Simulation summary

Task: estimate the r²SCAN result for Ca$_4$SiO$_2$ in I4/mmm.
Answer: density 2.64 g/cm³, energy above competing phases 131 meV/atom and cohesive energy 4.63 eV/atom

Task: estimate the r²SCAN result for La$_2$V$_2$Ge$_3$ in Ima2.
Answer: volume 24 Å³/atom

Q: What does r2SCAN+DMFT at 600 K give for Ba3Nb2Mo2O12 in I-42d (double counting: following, bands: r2scan, kelvin: 600)?
A: The magnetic ions' share of the states at the poorer edge of the gap by DMFT, taken as 0 if there is no gap or a wide band sets it is 0.00 %.

Q: What does r2SCAN+rVV10 give for SnP$_2$S$_7$ in Aea2?
A: The density is 2.66 g/cm³, the energy above competing phases is 29 meV/atom and the cohesive energy is 3.52 eV/atom.

Task: estimate the r2SCAN+U result for Fe3GaO6 in Cm.
Answer: gain of a spin spiral over the lowest collinear order 4.4 meV per magnetic atom, twist of the spin spiral 256 ° per nm, period of the spin spiral 14 Å and angle from collinear of the spiral's nearest spins that turn 79 °

Task: estimate the r²SCAN result for VWSi2 in Pmn21.
Answer: formation energy -0.4 eV/atom

Task: estimate the r²SCAN result for Li31Mg8Mn7N28 in P1.
Answer: volume 10 Å³/atom

Q: What does spin-polarised G0W0 from HSE06 give for LiCuO$_2$ in R$\bar{3}$m?
A: The margin from the conduction edge up to the lowest empty d level by G0W0 from HSE06 is 0.00 eV.

Q: What does r²SCAN give for La$_2$CoZn$_4$ in P4/nmm?
A: The formation energy is -0.2 eV/atom.

Experimentally, GaSe (P-6m2) has a bulk modulus of 35.5 GPa (synchrotron X-ray diffraction in a diamond anvil cell).
Task: estimate the r2SCAN+rVV10 result for γ-GaSe.
Answer: bulk modulus 32 GPa

Q: What does r²SCAN give for La$_3$MoO$_6$ in P$\bar{1}$?
A: The volume is 17 Å³/atom.

Task: estimate the r2SCAN+rVV10 result for Sn$_8$SeS$_7$ in R3.
Answer: volume 26 Å³/atom